8H-SiC (P63mc), -1.5% uniaxial strain along [11-20] by GGA-PBE => volume 10.4 Å^3/atom [experiment: unstrained SiC (8-layer polytype, P63mc): volume = 10.34 Å³/atom (diffraction)]
ordered PbZr0.5Ti0.5O3 (Pmm2, orthorhombic), biaxially strained by +0.5% in the (001) plane by GGA-PBEsol => volume 13.6 Å^3/atom
rock-salt LaSb (Fm-3m), at 0.5 GPa by r²SCAN => volume 35.0 Å^3/atom [experiment: LaSb (Fm-3m) at ambient pressure: volume = 34.17 Å³/atom (diffraction)]
InGa2BN4 (P3m1, trigonal) by GFN1-xTB (tight binding) => volume 11.9 Å^3/atom